First-principles data

GeSi₃C₃Sn in R3m, (11-20) surface plane, 5.0 Å slab by LDA -> calculated band-gap energy 0.00 eV
Al₃PSb₂ in Cm by PET-OMAD-S (machine-learned potential) -> heat of formation -0.23 eV/atom
Cr₂SbTe in P-6m2 by PBEsol -> lattice parameter a 3.996 angstrom, c-axis lattice parameter 5.816 angstrom, mass density 7.295 g/cm³, mean distance to the closest neighbouring atom 2.721 angstrom, shortest interatomic distance 2.716 angstrom
gallium aluminum arsenide Ga₄AlAs₅ in Cm, (010) surface plane, 8.2 Å slab by vdW-DF -> ionisation energy 5.06 eV
η-AuSn₄ in Ccce, (001) surface plane, 9.8 Å slab by optB88-vdW (remark: doubtful: it includes the strain energy of another functional's geometry) -> surface energy 0.48 J/m2
GeBiSbTe4 in R3m, sheet, 1 layer by rVV10 -> calculated band-gap energy 0.89 eV; vs measured: bulk GeBiSbTe4 (trigonal, R-3m): band gap = 0.2 eV
beryllium zirconium boride BeZrB in P-6m2, (11-20) surface plane, 8.5 Å slab by r²SCAN -> density of states N(E) averaged over approximately EF ± 0.2 eV 0.435 states/eV per atom
B₃N₂P in P3m1 by revTPSS -> density of states N(E) averaged over approximately EF ± 0.4 eV 0.040 states/eV per atom
magnesium telluride MgTe in Cmc2₁, P_Te, 1-in-16 doping, with +1.5% equibiaxial strain parallel to (10-10) by PBE (remark: doubtful: the moment doesn't fit the electron count, so bands are partly filled on this k-mesh) -> calculated max. energy gap near EF 2.038 eV, calculated E_LUMO − E_HOMO 0.000 eV; vs measured: undoped MgTe (F-43m): band gap = 3.6 eV
molybdenum tungsten nitride MoW₂N₃ in R32 by PET-MAD-S 1.6 (machine-learned potential) -> G_VRH 128.2 GPa, Young's modulus E in the Hill approximation 339.9 GPa, elastic constant C11 507.0 GPa, elastic constant C12 199.5 GPa, elastic constant C13 227.9 GPa, elastic constant C33 603.3 GPa
copper oxide CuO in P4₂/mmc, (101) surface plane, 5.0 Å slab by PBEsol -> density of states N(E) averaged over approximately EF ± 0.2 eV 0.664 states/eV per atom
YLuSi₂O₇ in C2 by r²SCAN -> mean separation ⟨d⟩ between silicon and its 4 closest neighbors 1.631 angstrom